formula, symmetry, case, theory, remark, result, experiment
monoclinic Br₁₂In₄Ti₃, "Cm, monoclinic", -, r2SCAN+U+rVV10, -, volume 30.7 Å³ per atom, -
BaTe3, P-421m, electrons, r2SCAN + SOC, "The undoped crystal's own electrons and holes change the coefficient by 10 μV/K or more up to 10¹⁸ per cm³ at 900 K, and the second set's often at heavier doping and lower temperature too. Those values hang on the gap, and on giving electrons and holes the same relaxation time. r2SCAN usually makes a gap too narrow. HSE06 gives these bands a gap of 1.38 eV", highest power factor over relaxation time (300 K) 10 ×10¹⁰ W/(m K² s); highest power factor over relaxation time (600 K) 24 ×10¹⁰ W/(m K² s); highest power factor over relaxation time (900 K) 39 ×10¹⁰ W/(m K² s), -
monoclinic cerium(III) vanadium(III) oxide, "P2₁/c, monoclinic", -, r2SCAN+U, "One compound that might be among its lowest competing phases, Ce16O27 (from the Materials Project, space group P1, with 86 atoms in its primitive cell), went uncalculated, so the energy above the hull may be too low", energy above hull 0.0 meV/atom, -
tetragonal Co₃Fe₂Mn, "P4/mmm, tetragonal", -, r²SCAN, -, rms displacement along one axis at 0 K (Mn) 0.037 Å; rms displacement along one axis at 0 K (Fe) 0.037 Å; rms displacement along one axis at 0 K (Co) 0.036 Å, -
C15 HfZn₂, -, -, r²SCAN, -, rms displacement along one axis at 0 K (Hf) 0.031 Å; rms displacement along one axis at 0 K (Zn) 0.042 Å, -
triclinic Hf₇O₁₆Ti, "P-1, triclinic", temp. 600 K, r²SCAN, -, median free path (heat carriers) 18 nm; median speed (heat carriers) 2.9 km/s; median lifetime (heat carriers) 4.9 ps, -
InPSe3S, P1, electrons, HSE06 + SOC, -, Seebeck coefficient at 300 K (doping 1e+18 per cm³) -481 μV/K; Seebeck coefficient at 300 K (doping 1e+19 per cm³) -286 μV/K; Seebeck coefficient at 300 K (doping 1e+20 per cm³) -116 μV/K; Seebeck coefficient at 300 K (doping 1e+21 per cm³) -41 μV/K, -
Hf2ZrNiPd3As4, Pm, holes, HSE06 + SOC, -, Seebeck coefficient at 300 K (doping 1e+18 per cm³) -8 μV/K; Seebeck coefficient at 300 K (doping 1e+19 per cm³) -7 μV/K; Seebeck coefficient at 300 K (doping 1e+20 per cm³) -3 μV/K; Seebeck coefficient at 300 K (doping 1e+21 per cm³) 26 μV/K, -
ZnSnSbAs, R3m, -, r2SCAN+rVV10, without LO-TO splitting, highest zone-center phonon frequency 234 cm⁻¹, -
α-sodium dodecahydrododecaborate, -, -, r²SCAN, -, calculated least direct gap 6.15 eV, -
cubic Ba₃In₂O₁₁Zn₅, "F-43m, cubic", -, r²SCAN, without LO-TO splitting, highest zone-center phonon frequency 614 cm⁻¹, -
orthorhombic lithium gallium sulfide, -, temp. 300 K, r²SCAN, -, lattice thermal conductivity 12 W/(m K); isotopically pure lattice thermal conductivity 12 W/(m K); lattice thermal conductivity in 100 nm grains 6.0 W/(m K); lattice thermal diffusivity 6.7 mm²/s; isochoric heat capacity 1.79 MJ/(m³ K); heat capacity weighted anharmonic linewidth percent of frequency 0.87, "thermal conductivity 9.11 W/(m K) (along b, at 296.7 K, by the laser flash method, on a single crystal)"
triclinic ZnC₆H₂O₄N₂·2H₂O, "P-1, triclinic", -, r2SCAN+rVV10, -, rms displacement along one axis at 298 K (Zn) 0.120 Å; rms displacement along one axis at 298 K (C) 0.114 Å; rms displacement along one axis at 298 K (O) 0.137 Å; rms displacement along one axis at 298 K (N) 0.114 Å; rms displacement along one axis at 298 K (H) 0.177 Å, -
orthorhombic AgScSe₂, "P2₁2₁2₁, orthorhombic", -, r²SCAN, signs depend on the cell's orientation, piezoelectric stress coefficient (e14) -0.10 C/m²; piezoelectric stress coefficient (e25) -0.09 C/m²; piezoelectric stress coefficient (e36) -0.19 C/m², -
orthorhombic La₂MgO₄, "Cmce, orthorhombic", -, r²SCAN, has imaginary modes, most imaginary phonon frequency -56 cm-1; highest phonon frequency 703 cm-1; highest longitudinal phonon frequency at gamma 703 cm-1, -
orthorhombic LiNaSe, "Pnma, orthorhombic", free holes, r2SCAN + SOC, -, highest power factor over relaxation time (300 K) 7.8 ×10¹⁰ W/(m K² s); highest power factor over relaxation time (600 K) 21 ×10¹⁰ W/(m K² s); highest power factor over relaxation time (900 K) 33 ×10¹⁰ W/(m K² s), -
rhombohedral lithium tetrafluoroberyllate, "R-3, rhombohedral", temp. 300 K, r²SCAN, -, frequency below which heat is carried (50%) 55 cm-1; frequency below which heat is carried (90%) 156 cm-1, -
rhombohedral CdInPS, "R3m, rhombohedral", temp. 600 K, r2SCAN+rVV10, -, cubic forces at classical thermal displacements percent of harmonic 28; four phonon percent of heat carrying phonons scattering 38; tunnelling percent of conductivity 1, -
triclinic C₁₈H₂₆K₂N₂O₄S₄, "P-1, triclinic", n-type carriers, HSE06 + SOC, -, Seebeck coefficient at 300 K (doping 1e+18 per cm³) -689 μV/K; Seebeck coefficient at 300 K (doping 1e+19 per cm³) -490 μV/K; Seebeck coefficient at 300 K (doping 1e+20 per cm³) -291 μV/K; Seebeck coefficient at 300 K (doping 1e+21 per cm³) -84 μV/K, -
SrBiCuOSe2, P21/m, electrons, HSE06 + SOC, -, Seebeck coefficient at 900 K (doping 1e+18 per cm³) -636 μV/K; Seebeck coefficient at 900 K (doping 1e+19 per cm³) -440 μV/K; Seebeck coefficient at 900 K (doping 1e+20 per cm³) -241 μV/K; Seebeck coefficient at 900 K (doping 1e+21 per cm³) -52 μV/K, -
orthorhombic Ca₃P₄, "Fdd2, orthorhombic", temp. 600 K, r²SCAN, -, lattice thermal conductivity 1.8 W/(m K); isotopically pure lattice thermal conductivity 1.8 W/(m K); lattice thermal conductivity in 100 nm grains 1.5 W/(m K); lattice thermal diffusivity 1.0 mm²/s; isochoric heat capacity 1.81 MJ/(m³ K); heat capacity weighted anharmonic linewidth percent of frequency 4.3, -
orthorhombic La₂OS₂, "Cmc2₁, orthorhombic", -, r²SCAN, -, rms displacement along one axis at 298 K (La) 0.083 Å; rms displacement along one axis at 298 K (O) 0.099 Å; rms displacement along one axis at 298 K (S) 0.095 Å, -
monoclinic Cu₅Na₈O₁₀, "Cm, monoclinic", -, r²SCAN, without LO-TO splitting, highest zone-center phonon frequency 645 cm⁻¹, -
triclinic Be₂(BO₃)(OH)·H₂O, "P1, triclinic", -, r2SCAN and r2SCAN+rVV10, -, highest polar longitudinal frequency 3634 cm-1, -